Simulation summary

We ran DFT-LDA on CaAu2Se4 [I41/a] and found that its ρ_calc is 7.870 g/cm3, its average distance from each atom to its closest neighbor is 2.525 Å, its unit-cell parameter a is 7.151 Å, its c-axis length is 12.38 Å and its mean bond length between the Ca site and its 8 nearest neighbours is 2.984 Å.

When tetragonal GeBiGaTe₄ [I4̄m2, tetragonal] is calculated with DFT-LDA, the density of states within about 0.2 eV of the Fermi energy is 0.590 states/eV per atom.

When a sheet of Ta2Se3S is calculated with WC (remark: doubtful), the density of states within about 0.2 eV of the Fermi energy is 0.443 states/eV per atom.

When cubic MoVSi [F4̄3m, cubic] is calculated with MACE-MPA-0 (machine-learned potential), the K_0 is 141 GPa.

When orthorhombic RbLaSi₄ [Pmmm, orthorhombic] is calculated with DFT (PBEsol), the formation energy per atom is -0.24 eV atom⁻¹.

When tetragonal FeYAsS [P4/nmm, tetragonal] (no spin) is calculated with DFT (PBE), the density of states within about 0.4 eV of the Fermi energy is 0.583 states/eV per atom and the energy relative to the ferromagnetically initialized state is -6.63 meV per Fe atom.

We ran DFT (PBEsol) on trigonal ordered HgS₀.₅Se₀.₅ [P3m1, trigonal] (+2% biaxial strain in the (0001) plane) and found that its energy difference ΔE with respect to the unstrained lattice is 5.802 meV atom⁻¹ and its ⟨σ_∥⟩ (tension positive) is 1.721 GPa.

When rhombohedral InBe₄Au₃ [R3, rhombohedral] is calculated with MACE-MPA-0 (machine-learned potential), the min. optical phonon freq. at Γ (imag. as negative) is 60.94 cm^-1.

We ran HSE06@PBE on Pb2ZrSnO6 [P4mm] and found that its theoretical energy gap is 3.48 eV.

We ran r2SCAN+D3(BJ) on 3R-TaS₂ (at 0.5 GPa) (remark: without LO-TO splitting) and found that its highest-frequency Γ mode without LO–TO splitting is 409 cm^-1. Experimentally, TaS2 (2H, P63/mmc) at ambient pressure has a highest zone-centre phonon of 400 cm⁻¹ (Raman spectroscopy).

When Ru3CoAl6 [P3m1] (+0.5% uniaxial strain along [1-100]) is calculated with SevenNet-l3i5 (machine-learned potential), the energy difference ΔE with respect to the unstrained lattice is 0.127 meV atom⁻¹ and the σ_uniaxial (tensile > 0) is 0.525 GPa.

We ran revPBE on hexagonal ordered Ta₀.₅Nb₀.₅C [P6̄, hexagonal] and found that its volume is 12.4 A^3/atom.

When orthorhombic VRuO₄ [Cmmm, orthorhombic] (+2.4% uniaxial strain along [001]) is calculated with DFT (r2SCAN), the theoretical energy gap is 0.00 eV.

When monoclinic CdMnS₂ [Cm, monoclinic] is calculated with PBE0, the theoretical energy gap is 3.35 eV. Measurements on Mn0.5Cd0.5S (alloy) find an optical gap of 2.24 eV (powder, direct-gap plot, (αhν)^2, diffuse reflectance Tauc plot).

We ran WC on Fe3Co4Ni2Si3 [P-3m1] and found that its spin polarization near E_F is -50.70 % and its maximum site-projected spin moment is 2.750 Bohr magnetons.

We ran PBE+D3(BJ) on monoclinic MoReS₂Se₂ [Pm, monoclinic] (-2.4% biaxial strain in the (001) plane) and found that its first-shell Se bond distance (max.) is 2.568 Å and its perpendicular strain ε_⊥ along the (001) normal is 1.298 %.

We ran DFT (PBEsol) on GeSiN2O [Cm] (-1.5% biaxial strain in the (001) plane) and found that its energy difference ΔE with respect to the unstrained lattice is 5.184 meV atom⁻¹ and its ⟨σ_∥⟩ (tension positive) is -3.961 GPa.

When tetragonal PbSnO₃ [P4mm, tetragonal] is calculated with GW (G0W0 from PBE), the theoretical E_g^dir is 3.576 eV. In experiments on PbSnO3 (Fd-3m), the band gap is 2.8 eV (powder, UV-vis diffuse reflectance).

We ran DFT (PBEsol) on antiferrodistortive SrTiO₃ (remark: without LO-TO splitting) and found that its highest-frequency Γ mode without LO–TO splitting is 819 cm^-1. In the lab, SrTiO3 (cubic perovskite, Pm-3m) shows a highest zone-centre phonon of 546.1 cm⁻¹ (single crystal, 300 K, FTIR reflectivity).

When rhombohedral AlB₄P₅ [R3m, rhombohedral] is calculated with PET-MAD-S 1.6 (machine-learned potential), the formation energy per atom is -0.37 eV atom⁻¹.

We ran optB88-vdW on YAlGa2N4 [I-4] (+1.6% uniaxial strain along [001]) and found that its effective mass of electrons is 0.26 m0.

We ran DFT-LDA on simple cubic Sn and found that its density of states within about 0.2 eV of the Fermi energy is 0.528 states/eV per atom, its mean Fermi speed is 13.81 10⁵ m/s, its G_H is 17.56 GPa, its VRH-averaged elastic modulus E is 47.75 GPa, its elastic constant C11 is 125.8 GPa and its elastic constant C12 is 22.16 GPa. When Sn (I41/amd) is measured, the shear modulus is 18 GPa and the Young's modulus is 55 GPa (polycrystal, rolled).

When orthorhombic CaZn₂Cu₃ [Cmmm, orthorhombic] (+1.5% uniaxial strain along [100]) is calculated with revPBE (remark: doubtful: the k-mesh, or the interpolation on it, may be too coarse), the density of states within about 0.2 eV of the Fermi energy is 0.450 states/eV per atom.

We ran DFT (PBEsol) on tetragonal Cs₂FBr [P4/mbm, tetragonal] and found that its volume is 34.0 A^3/atom.